ZnGeTe2 in Pnma was studied in r2SCAN+D4, where its formation energy equals -0.23 eV/atom. Within HSE06+D3, MnI2 in Ibam is found to have a calculated band gap of 4.02 eV. In experiments on MnI2 (P-3m1), the band gap is 4.4 eV (film, 1 layer, scanning tunnelling microscopy and spectroscopy). Within HSE06, RbTaS3 in P63mc is found to have a calculated smallest direct gap of 0.97 eV. tetragonal LaRh<sub>4</sub>In<sub>4</sub> in P4/nmm, tetragonal was studied in r2SCAN, where its formation energy equals -0.60 eV/atom. hexagonal La<sub>2</sub>O<sub>2</sub>S was studied in r2SCAN, where its formation energy equals -3.46 eV/atom. Experimentally, La2O2S (P-3m1) has a formation enthalpy of -1724 kJ/mol (powder, average of compiled experimental values). Within r2SCAN, Pb2YbCl6 in P21/m (no spin) is found to have a formation energy of -1.77 eV/atom. monoclinic SrBeGeO<sub>4</sub> in Cc, monoclinic was studied in GW (G₀W₀@r2SCAN), where its calculated band gap equals 7.14 eV. monoclinic RaCaI<sub>4</sub> in P2/c, monoclinic was studied in HSEsol, where its V/N equals 44.4 A^3/atom.